First-principles data

the study of a defect (r2SCAN, against HSE06's band edges) predicts that Cu on Zn's site in CdZnSi2P4 [I-4] has a formation energy of the defect with the Fermi level at mid-gap, under growth conditions that favour it of 0.16 eV and a defect formation energy at mid-gap on the lowest-energy site under the most favorable growth conditions of 0.16 eV.
r2SCAN+rVV10 predicts that ZnP4 (zinc tetraphosphide) [P4_12_12, no. 92] has a volume per atom of 18 Å³ per atom.
G0W0 from r2SCAN (with r2SCAN's spin-orbit coupling added) predicts that CdZn4Se5 (cadmium zinc selenide) [I-4m2, no. 119] has a computed direct bandgap E_g,dir (G0W0 with SOC) of 2.32 eV and a computed difference between the direct and fundamental band gaps (G0W0+SOC) of 0.00 eV.
r²SCAN gives intermetallic Sc2Mg2Hf [R-3m, no. 166] an average surface energy γ_avg of the Wulff particle of 1.08 J/m^2, a relative area of the most exposed facet family in the Wulff construction of 25 %, an equilibrium crystal shape (ECS) flatness of 1.238, an elongation of the equilibrium crystal habit of 1, an equilibrium crystal shape (ECS) sphericity Ψ of 0.94 and a formation energy E_f of 5 nm NPs of 0.224 eV/atom.
r²SCAN predicts that the (001) intermetallic Fe2Co surface [I4/mmm, no. 139] has a workfunction of 3.9 eV.
r²SCAN predicts that the (10-10) Nb3AsTe3 surface [P6_3/m, no. 176] has a workfunction of 4.9 eV.
r2SCAN+D4 predicts that Nb2CBi2 [R-3m, no. 166] has a formation enthalpy of -0.3 eV/atom.
r2SCAN+rVV10 gives Sn2SeS [Pmc2_1, no. 26] a ρ of 5.57 g/cm3, an energy above the convex hull of competing phases of 5 meV per atom and an atomization energy per atom of 3.67 eV/atom.
a hydrogen-like model (on r2SCAN's band mass) gives Mg-site Al (AlMg) in Mg3ZnO4 (magnesium zinc oxide) [Pm-3m, no. 221] (remark: a hydrogen-like estimate) a donor level below the CBM (HSE06) of 0.03 eV and a deepest defect energy level above the VBM or below the CBM, whichever is closer (DFT-HSE06) of 0.03 eV.
HSE predicts that AlFe8Li16B7O32 [C2, no. 5] has a maximum magnetic moment on an individual atom of 3.80 μB, a spontaneous magnetization of 0.00 T and an energy by which FM order is favored over the best competing order of -8 meV per magnetic atom.
r²SCAN predicts that CaAl2Ge2 (calcium aluminum germanide) [I4/mmm, no. 139] has a formation enthalpy of -0.3 eV/atom.
r²SCAN gives the (310) intermetallic SrAg4In8 surface [I4/mmm, no. 139] a workfunction of 3.9 eV.
PET-MAD predicts that the (121) face of YVO3 (yttrium vanadium oxide) [Pnma, no. 62] has a MLIP molecular adsorption energy of H2O (MLIP-relaxed structures) of -1.16 eV.
As measured, Zn3WN4 (Pmn21) has a band gap of 4.0 eV (powder, diffuse reflectance). G0W0 with the Bethe-Salpeter equation (from r2SCAN) gives Zn3WN4 (zinc tungsten nitride) [Pmn2_1, no. 31] (remark: estimated for the indirect exciton, with the direct one at 3.78 eV) a computed optical energy gap from BSE on top of G0W0 of 3.53 eV.
r2SCAN+rVV10 gives GaPb2Sb [I-42d] a formation enthalpy of 0.1 eV/atom.
r²SCAN gives Li3MgMnN3 [R-3] a volume per atom of 10 Å³ per atom.